First-principles data

vdW-DF-cx gives Zr2TaTiSi4 (Pm) (1 + 1 superlattice) a density of states within about 0.4 eV of the Fermi level of 0.405 states/eV per atom.

SCAN gives PbZrO3 (P4mm) a calculated band gap of 2.45 eV.

r2SCAN meta-GGA predicts that AlAg (Pmma) ((3+3) SL) has a volume of 16.5 Å³ per atom. Measurements on AlAg (R-3m) find a volume of 17.18 Å³/atom (diffraction).

DFT (PBE) gives Ag2Cu2NiPdSn2 (Pm) ((2+2) SL) a density of states within about 0.4 eV of the Fermi level of 0.447 states/eV per atom.